HSE06 hybrid DFT predicts that a (11-20) slab of Cu₄AgNi (P-3m1, #164) (7.8 Å film) (remark: doubtful) has a WF of 4.14 eV.
r2SCAN meta-GGA gives indium on the tantalum site (In_Ta) (site 1 of 2) in IrTa (Pmma, #51) (1 in 12) a substitution energy E_sub of 1.29 eV.
r2SCAN meta-GGA gives a neutral native platinum interstitial (Ptᵢ) in In₄Pt₃ (R-3m, #166) (28-atom cell) a DOS within ~0.4 eV of EF of 0.396 states/eV per atom.
Experiment gives Ta2NiO6 (P42/mnm) a volume of 11.33 Å³/atom (diffraction). DFT (PBEsol) gives trirutile Ta₂NiO₆ a cell volume per atom of 11.2 Å^3/atom.
Measurements on bulk In2S3 (β, I41/amd) find a smallest direct gap of 2.0 eV (300 K, optical). HSE06 hybrid DFT predicts that a (10-10) slab of corundum-type In₂S₃ (3.8 Å film) has a calculated minimum direct band gap of 2.962 eV.
DFT (PBEsol) predicts that a (100) slab of PdIrGe₂ (Pmn2₁, #31) (3.6 Å film) has a WF of 4.73 eV.
HISS predicts that a (101) slab of ZnAgY₄ (P4/mmm, #123) (10.2 Å film) has a DOS within ~0.2 eV of EF of 0.927 states/eV per atom.
r2SCAN meta-GGA gives a (11-20) slab of NiPd (P3m1, #156) (7.9 Å film) a calculated electronic band gap of 0.00 eV.
r2SCAN-L predicts that Ti substituting for Al (site 1 of 2) in D022 TaAl3 (I4/mmm) (1 in 27) has a DOS within ~0.4 eV of EF of 0.238 states/eV per atom.
rVV10 predicts that a nanosheet of Pt₂TiHfSe₈ (C2, #5) (1 layer) (remark: doubtful: the result may have an error that comes from the set-up or the analysis) has an IP of 5.52 eV.
revTPSS gives a (10-10) slab of Cd₂ZnBe₃Se₃Te₃ (P31m, #157) (6.1 Å film) (remark: doubtful: it includes the strain energy of another functional's geometry) a γ_surf of 0.29 J/m2.
r2SCAN+D3(BJ) predicts that hydrogen on the oxygen site (H_O) (2-fold site) in KN₂O₂SF₅ (P2₁/m, #11) (1 in 8) has a net magnetic moment of the simulation cell (spin only) of 1 μ_B and a maximum spin magnetic moment on a single atom of 0.316 μ_B.
r2SCAN meta-GGA gives a (11-20) slab of ZnKP (P6₃/mmc, #194) (6.1 Å film) a γ_surf of 0.63 J/m2.
DFT (PBEsol) gives the (010) surface of Y2CoMnO6 (P21/c) (11.1 Å film) a net spin moment of 0.50 Bohr magnetons per atom.
HLE17 predicts that a neutral H interstitial in CaFeTeO6 (P312) (27-atom cell) has a net magnetic moment of the simulation cell (spin only) of 13 μ_B and a maximum spin magnetic moment on a single atom of 3.657 μ_B.
Experimentally, SnBaO3 (Pm-3m) has an ionisation energy of 7.01 eV. HSE12 gives a (11-20) slab of SnBaO₃ (R-3, #148) (5.7 Å film) an IP of 6.60 eV.
Experimentally, undoped Pb3Mg3P2TeO14 (trigonal, P321) has a band gap of 4.96 eV. DFT (PBEsol) gives arsenic on the phosphorus site (As_P) in Pb₃Mg₃P₂TeO₁₄ (P321, #150) (1 in 4) a calculated widest DOS gap near the Fermi level EF of 3.347 eV and a calculated occupied-unoccupied gap of 3.347 eV.
HSE06 hybrid DFT predicts that a (100) slab of Sn₂Zn₂Eu (P4/nmm, #129) (6.8 Å film) has a spin polarisation near the Fermi level of -14.64 % and a maximum spin magnetic moment on a single atom of 7.020 μ_B.
r2SCAN meta-GGA gives a (10-10) slab of AlZr₆As₂ (P-62m, #189) (6.3 Å film) a WF of 3.61 eV.
r2SCAN+rVV10 gives antimony on the chromium site (Sb_Cr) in CrMoNb₆ (I4/mmm, #139) (1 in 4) a substitution energy E_sub of -0.81 eV.
HSE06 hybrid DFT predicts that the (010) surface of Pd2Ni3GeSi3 (Amm2) (16.1 Å film) has a WF of 4.84 eV.
AM05 gives ZrHf₃O (Pm-3m, #221) a DOS within ~0.4 eV of EF of 0.760 states/eV per atom.
DFT-LDA predicts that the (101) surface of Li4SSe (P4/mmm) (13.4 Å film) (remark: doubtful: it includes the strain energy of another functional's geometry) has a γ_surf of 0.41 J/m2.
DFT (PBEsol) predicts that Fe2Ir2O7 (Fd-3m) (remark: not the ground state) has a cell volume per atom of 10.3 Å^3/atom.
r2SCAN meta-GGA gives Al₂InVSr₂S₈ (P-42m, #111) a cell volume per atom of 24.9 Å^3/atom.
HSE06 hybrid DFT predicts that a neutral nitrogen vacancy (V_N) (site 2 of 8) in In₃Sc₄YN₈ (Pm, #6) (32-atom cell) (remark: doubtful: the moment doesn't fit the electron count, so bands are partly filled on this k-mesh) has a calculated widest DOS gap near the Fermi level EF of 1.614 eV, a calculated occupied-unoccupied gap of 0.000 eV, a net magnetic moment of the simulation cell (spin only) of 0.500 μ_B and a maximum spin magnetic moment on a single atom of 0.050 μ_B.
DFT (PBEsol) predicts that Ta4CdRh11 (Amm2) (close pair) (remark: doubtful) has a pair binding energy (negative = bound) of -0.226 eV.
HSE06 hybrid DFT gives a (11-20) slab of GaInP₂ (R-3m, #166) (9.9 Å film) a γ_surf of 0.71 J/m2.
MACE-MPA-0 (machine-learned potential) gives Cu₃PtY₄ (Pmm2, #25) a cell volume per atom of 22.1 Å^3/atom.
PET-OMat-S (machine-learned potential) predicts that a (110) slab of Mg₃BN₃ (P4/mmm, #123) (4.4 Å film) has a γ_surf of 0.69 J/m2.
HSE12s gives the (10-10) surface of YRh4Ga2Al (R-3m) (5.0 Å film) a calculated electronic band gap of 0.00 eV.
r2SCAN+rVV10 predicts that Al₂Pt₂CoTi (Pm, #6) has a DOS within ~0.4 eV of EF of 0.654 states/eV per atom.